Computed values

Calculations on NbVF₆ (#139) (+3% biaxial strain in the (001) plane) with r2SCAN yield a cell volume per atom of 17.2 Å³ per atom.
With r2SCAN, we obtain for RhPt₂Sn (#123) a cell volume per atom of 15.8 Å³ per atom.
Calculations on InGaTlSb₃ (#9) with HISS (remark: doubtful: the result may have an error that comes from the set-up or the analysis) yield a cell volume per atom of 32.4 Å³ per atom.
Calculations on CdNbAu2 (P4/mmm) with BEEF-vdW yield a cell volume per atom of 19.0 Å³ per atom.
With LDA, we obtain for TiVSi (#129) (+2% uniaxial strain along [100]) a cell volume per atom of 13.7 Å³ per atom.
With r2SCAN, we obtain for Cu₅Sn₂ (#123) a cell volume per atom of 15.5 Å³ per atom.
With r2SCAN+D3(BJ)-ATM, we obtain for Rb₂Li₂MgZnSe₄ (#21) a cell volume per atom of 24.7 Å³ per atom.
With PBEsol, we obtain for Ti3O (Cmmm) a cell volume per atom of 13.0 Å³ per atom. When Ti3O (P-31c) is measured, the volume is 13.72 Å³/atom (diffraction).